Task: estimate the DFT (LDA) result for VNb2TaO8 (P2/m).
Answer: net moment 0.20 μB per atom

Q: What does DFT-r2SCAN give for CoRuTaTi (Pmmm)?
A: The net moment is 0.43 μB per atom.

Q: What does r2SCAN+D3(BJ) give for HfNbO8VZr (I-4) (under 4.5 GPa)?
A: The net moment is 0.17 μB per atom.

Q: What does DFT-PBE give for BCo6V6 (Fd-3m)?
A: The net moment is 0.00 μB per atom.

Q: What does LAK give for C6Cr3NbTa2 (Pmmm) (uniaxially strained by -0.75% along [010])?
A: The net moment is 0.62 μB per atom.

Task: estimate the DFT-PBE result for grattarolaite (Fe3O7P) ((0001) plane strained biaxially by +2.4%) (remark: not the ground state).
Answer: net moment 1.36 μB per atom

Task: estimate the DFT-PBEsol result for MnIr3 (Cmcm) (+1% biaxial strain in the (001) plane).
Answer: net moment 0.00 μB per atom

Q: What does DFT-PBE give for CuAl2-type CrSb2 (antiferromagnetic order between adjacent (110) planes)?
A: The net moment is 0.00 μB per atom.
When CrSb2 (I4/mcm) is measured, the saturation moment per atom is 0.4 μB (saturation moment).

Q: What does PBE+U give for cubic CaO3V (under 6 GPa) (remark: doubtful)?
A: The net moment is 0.20 μB per atom.

Q: What does DFT (LDA) give for a sheet of FeNbS4 (remark: not the ground state)?
A: The net moment is 0.00 μB per atom.

Task: estimate the DFT-PBEsol result for CoFeNi2 (Pmm2) ((001) plane strained biaxially by -3%).
Answer: net moment 1.38 μB per atom

Task: estimate the DFT-PBEsol result for AgCrS2 (R3m) (antiferromagnetic order between adjacent (0001) planes).
Answer: net moment 0.00 μB per atom

Task: estimate the PBE+U result for CoMnO8V4 (I-4).
Answer: net moment 0.00 μB per atom

Q: What does PBE+D3(BJ) give for VTeSe (P3m1) (on the lattice of NiTeSe)?
A: The net moment is 0.43 μB per atom.

Q: What does optB88-vdW give for CoI4K2 (P21/m) ((001) plane strained biaxially by -0.8%)?
A: The net moment is 0.43 μB per atom.

Q: What does DFT (LDA) give for Cr2GeS6Si (R3) (remark: not the ground state)?
A: The net moment is 0.60 μB per atom.